Computed values

With r²SCAN+rVV10, we obtain for Ca2IrAl (R3m, No. 160) a V/N of 28.4 Å³ per atom.

Calculations on Rb3PtH5 (P4/mbm, No. 127) with DFT (r2SCAN) yield a V/N of 19.8 Å³ per atom.

With DFT (r2SCAN), we obtain for La3Rh9Sn3Si2 (P-62m, No. 189) a V/N of 17.8 Å³ per atom.

Calculations on La2CuAgAs2O2 (P-4m2, No. 115) with DFT (r2SCAN) yield a V/N of 18.9 Å³ per atom.

Calculations on Zr2TiPdN (P4/mmm) with DFT (r2SCAN) yield a V/N of 16.1 Å³ per atom.

With DFT (r2SCAN), we obtain for Ba3BP3O12 (Ibca) a V/N of 14.9 Å³ per atom. In the lab, it shows a volume of 14.70 Å³/atom (diffraction).

With DFT (r2SCAN), we obtain for Sc3Ni5Ga6 (Pmmn) a V/N of 14.6 Å³ per atom.

With DFT (r2SCAN), we obtain for Ba2AuIn12 (P4/nbm, No. 125) a V/N of 28.4 Å³ per atom.

With DFT (r2SCAN), we obtain for ScZrIr6 (P4/mmm) a V/N of 15.3 Å³ per atom.

With DFT (r2SCAN), we obtain for KClF6 (R-3) a V/N of 14.0 Å³ per atom.

With DFT (r2SCAN), we obtain for ZrMoCr (Imma, No. 74) a V/N of 17.2 Å³ per atom.

Calculations on C26H36CoN2O14 (P-1) with r²SCAN+rVV10 yield a V/N of 8.6 Å³ per atom.

With DFT (r2SCAN), we obtain for NaPTeO5 (P-1) a V/N of 13.3 Å³ per atom.

With r²SCAN+rVV10, we obtain for Cs2LiCu2Br6 (C2/m, No. 12) a V/N of 30.4 Å³ per atom.

With DFT (r2SCAN), we obtain for Cu6Au3Ge (P21/m, No. 11) a V/N of 13.8 Å³ per atom.

With DFT (r2SCAN), we obtain for La4InSn3 (Pmm2, No. 25) a V/N of 32.5 Å³ per atom.

With r²SCAN+U, we obtain for GdMn2O5 (Pbam) a V/N of 11.2 Å³ per atom. Experimentally, it has a volume of 11.14 Å³/atom (diffraction).

With r²SCAN+U, we obtain for MnGaTaO6 (P42nm) a V/N of 10.3 Å³ per atom.

Calculations on La3Cu4Sb4O2 (I4/mmm) with DFT (r2SCAN) yield a V/N of 20.9 Å³ per atom.

With DFT (r2SCAN), we obtain for Ni3PdGe4 (Pm, No. 6) a V/N of 14.0 Å³ per atom.

With DFT (r2SCAN), we obtain for ScMgZr2O (P4/mmm) a V/N of 18.0 Å³ per atom.

With r²SCAN+rVV10, we obtain for C10H13N2O7Re (P-1) a V/N of 9.4 Å³ per atom.

Calculations on LiNbO3 (P21/c, No. 14) with DFT (r2SCAN) yield a V/N of 12.0 Å³ per atom. When LiNbO3 (R3c) is measured, the volume is 10.63 Å³/atom (293 K, diffraction).

With DFT (r2SCAN), we obtain for LaNiIn2 (Cmcm, No. 63) a V/N of 22.7 Å³ per atom.